At the PBE+D2 level, Y2In3GaAs6 (space group Pmm2) (at 4 GPa) shows a calculated band gap of 0.00 eV.
At the PBE level, Ta2NbCN2 (space group Imm2) (-1% (001) biaxial strain) shows a density of states within about 0.4 eV of the Fermi level of 0.237 states/eV per atom, an energy relative to the unstrained cell of 4.446 meV/atom and a mean in-plane stress, positive in tension of -5.994 GPa.
According to rev-vdW-DF2, Pb4SiC3 (space group P3m1) has a volume of 21.1 Å³/atom.
At the MACE-MPA-0 (machine-learned potential) level, MgHfO3 (space group R3m) (remark: without LO-TO splitting) shows a top optical phonon of 651 cm-1.
At the r2SCAN level, Ag2TaNbO6 (space group C2) (remark: doubtful: the cells may differ in a second way, such as a distortion that only some of them made, so their differences needn't come from the stated change) shows a mean electron mass of 0.81 m_e.
According to PET-OMat-S (machine-learned potential), WTa3O8 (space group Pmmm) (remark: without LO-TO splitting) has a top optical phonon of 760 cm-1.
According to SCAN, In6Sb5N (space group P31m) (-3.6% biaxial strain in the (0001) plane, other dimensions held) has a calculated band gap of 0.00 eV.
At the vdW-DF2 level, SiSn (space group P3m1) shows a density of states within about 0.2 eV of the Fermi level of 0.156 states/eV per atom.
At the PBEsol level, Zn6WTeN8 (space group Pm) ([001] axis strained uniaxially by -1.2%) shows an energy relative to the unstrained cell of 1.070 meV/atom and a uniaxial stress, positive in tension of -2.146 GPa.
At the PBE level, PbSrCrBiSe6 (space group F-43m) shows a volume of 28.6 Å³/atom.
According to PBEsol, SrAgPO4 (space group Cmcm) (on the lattice of CaAgPO4) has a mean distance to the nearest neighbour of 1.760 Å and a mean distance from the Sr site to its 6 nearest neighbours of 2.385 Å.
According to HSE06, In2SeS (space group P-3m1) (-1.5% biaxial strain in the (0001) plane) has a calculated band gap of 1.49 eV.
According to PET-MAD-S 1.6 (machine-learned potential), TiSnO4 (space group Pnc2) ([010] axis strained uniaxially by -0.8%) has a volume of 11.1 Å³/atom.
At the PBE level, cubic perovskite LaFeO3 shows a volume of 11.7 Å³/atom. In experiments on LaFeO3 (Pnma), the volume is 12.11 Å³/atom (diffraction).
At the PBE+U level, Na2Co2Si2O7 (space group Ama2) shows an energy of formation of -2.42 eV/atom.
According to PW91, Na2Te (space group Fm-3m) (+0.8% uniaxial strain along [111]) (remark: without LO-TO splitting) has a top optical phonon of 157 cm-1.
At the PBE level, B6P (space group R-3m) (at 6 GPa) shows a volume of 8.5 Å³/atom.
At the PET-MAD-S 1.6 (machine-learned potential) level, PtPdSi (space group F-43m) shows a lowest optical phonon at the zone centre (negative if imaginary) of 171.4 cm⁻¹.
According to vdW-DF-cx, CaPbZr2O6 (space group P4/mmm) has a calculated smallest direct gap of 2.911 eV.
According to GFN1-xTB (tight binding), Ga3AlAs3Sb (space group Pm) has a volume of 24.6 Å³/atom.
At the r2SCAN level, Sn2WSiO8 (space group R3m) (at 1 GPa) shows a calculated smallest direct gap of 2.648 eV.
According to GW (G0W0@PBEsol), SiC (space group P3m1) (+3.38% [0001]/[1-100] shear strain) has a calculated band gap of 2.39 eV. In experiments on unstrained SiC (4H polytype, P63mc), the band gap is 3.26 eV.
At the PBE level, BiSbSe3 (space group Pmc21) (remark: doubtful) shows a mean electron mass of 0.25 m_e.
According to PBEsol, HfCrN2 (space group P-6m2) has a net moment of 0.42 μB/atom.